First-principles data

Task: estimate the r2SCAN+rVV10 result for the (0001) face of FeSi2 [No. 180] (spin-restricted).
Answer: work function 4.16 eV
Experimentally, FeSi2 (Cmce) has a work function of 4.7 eV (film, ultraviolet photoelectron spectroscopy).